Computed values

[MACE-MPA-0 (machine-learned potential)] Ge5Si7 (P3m1): volume = 21.6 Å³ per atom
[GGA-PBE] CoFe (Pm-3m), at the lattice parameters of TiCo: shear modulus (Hill average) = 60.93 GPa, Young's modulus (Hill average) = 149.4 GPa, elastic constant C11 = 145.9 GPa, elastic constant C12 = 63.35 GPa, elastic constant C44 = 79.09 GPa, largest spin moment on one atom = 2.948 μB [experimental value: unstrained Fe0.5Co0.5 (B2, Pm-3m): ordered moment 3 μB (for Fe, ordered alloy, approximate value, polarised neutron diffraction)]
[PET-OMat-S (machine-learned potential)] B2 ScMg (Pm-3m), initialized in the CsCl-type phase: volume = 23.3 Å³ per atom
[HSE06@PBE] Zr3GeO8 (Pmmm), +2% uniaxial strain along [010]: computed smallest direct gap = 3.027 eV
[GGA-PBE] ZnSiO3 (C2/m), +3% uniaxial strain along [010]: volume = 10.0 Å³ per atom [experimental value: unstrained ZnSiO3 (C2/c): volume 11.05 Å³/atom (diffraction)]
[revPBE] PtTaSe4 (P2/m) (remark: doubtful: it includes the strain energy of another functional's geometry): formation energy = -0.41 eV per atom
[GGA-PBEsol] ScLuO3 (P3m1), -3% uniaxial strain along [1-100], other dimensions held: mean distance to the nearest neighbour = 2.112 Å, shortest distance from Sc to its first shell of neighbours = 2.019 Å, longest distance from Sc to its first shell of neighbours = 2.107 Å
[WC] trigonal cesium antimony bromide (P-3m1): volume = 36.5 Å³ per atom [experimental value: volume 37.80 Å³/atom (diffraction)]
[MS2] Ta (Im-3m), +2.4% uniaxial strain along [110]: computed band gap = 0.00 eV [experimental value: unstrained Ta (Im-3m): band gap 0 eV (a metal, no gap)]
[LDA] Pb8SeTe7 (C2/m) (remark: doubtful): hole mass (harmonic mean over directions) = 0.075 m_e
[GGA-PBE] Cu2NiCo (Pmm2): density of states within about 0.2 eV of the Fermi level = 0.899 states/eV per atom, spin polarisation near the Fermi level = -56.07 %, largest spin moment on one atom = 1.782 μB
[GGA-PBE] NbGaTe2Se2, 2D sheet (remark: doubtful): work function = 4.98 eV